DFT-r2SCAN gives Ba3Tm2Lu2O9 (R3) a formation energy of -3.53 eV per atom.
DFT-r2SCAN gives intermetallic HfMnFe2Co4 (I4/mmm) a largest atomic moment of 3.49 μB, a magnetisation of 1.72 T, a size of the spin polarisation at Fermi level of 79 % and a lead of parallel spins over the best other order of 82 meV per magnetic atom.
DFT-PBEsol gives MgV2CN2 (P63/mmc) a formation energy of -0.85 eV per atom.
r2SCAN+rVV10 predicts that hafnium tin sulfide (HfSnS3) (P2_1/c) has a volume of 22.8 Å³ per atom. In experiments on HfSnS3 (Pnma), the volume is 23.42 Å³/atom (diffraction).
DFT-r2SCAN gives Ti2Ni (Fd-3m) a calculated band gap of 0.00 eV.
Boltzmann equation in r2SCAN predicts that GeAs (Pbam) (temperature: 300) has a mean lattice thermal conductivity at 300 K by the Boltzmann equation in r2SCAN of 15.95 W/(m K), a lattice thermal conductivity in r2SCAN at 300 K in the worst direction of 4.98 W/(m K), a ratio of the lattice thermal conductivity in r2SCAN at 300 K in the best direction to that in the worst of 7.1, a mean width of the phonons, as a share of their frequency, in r2SCAN at 300 K of 0.4 % and a share of the lattice thermal conductivity that is tunnelling between modes at 300 K by the Boltzmann equation in r2SCAN of 0.36 %.
G0W0@r2SCAN, with spin-orbit coupling where it matters, at 300 K predicts that PbNb2O6 (C2/c) has a density-of-states mass of the holes by G0W0 of 6.13 mₑ.
r2SCAN+rVV10 gives WAs2Te2 (P3m1) (temperature: 300) a lattice thermal conductivity along c at 300 K by the Boltzmann equation in r2SCAN of 0.34 W/(m K).